Computed values

Task: estimate the PET-OMat-S (machine-learned potential) result for Cs2MnF5 [P4/mmm] (+1% biaxial strain in the (001) plane) (remark: not the ground state).
Answer: average volume per atom 23 Å³/atom

Experimentally, unstrained MgTe (P63mc) has a volume of 32.42 Å³/atom (diffraction).
Task: estimate the MACE-MPA-0+D3(BJ) (machine-learned potential) result for NiAs-type magnesium telluride [P6_3/mmc, #194] (uniaxial strain ε = -0.5% along [1-100]).
Answer: average volume per atom 25 Å³/atom

Task: estimate the DFT-HSE06 result for NiAs-type IrSn [P63/mmc].
Answer: average DOS within approximately ±0.4 eV of the Fermi level 0.303 states/eV per atom

Task: estimate the LAK result for AlGeSb [P-3m1, #164] (remark: doubtful: it includes the strain energy of another functional's geometry).
Answer: E_f 0.0 eV per atom